At the HSE06+D3 level, monoclinic C$_{3}$BrN (No. 11) (keeping the C$_{3}$ClN lattice) (remark: without LO-TO splitting) shows a highest optical phonon frequency at Γ of 2395 cm-1.

According to DFT (r2SCAN), cubic HgTe (No. 216) (uniaxial [111] strain of -1%) (remark: without LO-TO splitting) has a highest optical phonon frequency at Γ of 102 cm-1. Experimentally, HgTe (zinc blende, F-43m) has a highest zone-centre phonon of 116 cm⁻¹ (film, 1.5 K, resonant Raman scattering).